With PBEsol, we obtain for L10 CoPt in P4/mmm, no. 123 (AFM stacking of FM (110) layers) a V/N of 13 Å^3/atom. Experimentally, CoPt (P4/mmm) has a volume of 13.34 Å³/atom (diffraction).
With rigid-ion Morse (force field), we obtain for ordered Mg0.375Zn0.625O in P3m1, no. 156 (P3m1 ordered phase, 38% dissimilar pairs) a V/N of 12 Å^3/atom.
Calculations on defect chalcopyrite cadmium indium selenide with PET-OMAD-S (machine-learned potential) yield a V/N of 28 Å^3/atom.
With GFN1-xTB (tight binding), we obtain for α-titanium a V/N of 18 Å^3/atom. As measured, it has a volume of 17.66 Å³/atom (diffraction).
With PET-MAD-S 1.6 (machine-learned potential), we obtain for TaNb2AsO10 in Pm, no. 6 (at a pressure of 12 GPa) a V/N of 12 Å^3/atom.
Calculations on Cd2HfPbO6 in I4/m with SevenNet-0 (machine-learned potential) yield a V/N of 14 Å^3/atom.
With PBE+U, we obtain for BaNiV2O7 in Pmmn, no. 59 a V/N of 15 Å^3/atom.
With PBEsol, we obtain for Ba2SiN2Cl2 in C2/m (at 2 GPa) a V/N of 24 Å^3/atom.
Calculations on LuGe2 in Cmmm, no. 65 ((100) biaxial strain, ε = -1%) with SevenNet-l3i5 (machine-learned potential) (remark: doubtful: it relaxed to a cell whose proportions differ from the given one's by over 8%) yield a V/N of 20 Å^3/atom.
With MACE-MPA-0 (machine-learned potential), we obtain for SnGeS2 in R-3m a V/N of 23 Å^3/atom.
Calculations on BiSb3Se2Te4 in Pm, no. 6 with PET-MAD-S 1.6+D3(BJ) (machine-learned potential) yield a V/N of 31 Å^3/atom.
Calculations on Ga3Al4P2As5 in Cm, no. 8 with PBEsol yield a V/N of 22 Å^3/atom.
Calculations on BaLaBiCl8 in C2, no. 5 with PET-OMat-S+D3(BJ) (machine-learned potential) yield a V/N of 26 Å^3/atom.
With PET-OMat-S (machine-learned potential), we obtain for ZrCS in C2/m, no. 12 a V/N of 15 Å^3/atom.
Calculations on β-SrSi2 in I41/amd (+0.75% biaxial strain in the (001) plane) with PBE yield a V/N of 23 Å^3/atom. As measured, unstrained SrSi2 (I41/amd) has a volume of 22.63 Å³/atom (diffraction).
With PBE, we obtain for HfSi4Ge5 in Cm, no. 8 a V/N of 24 Å^3/atom.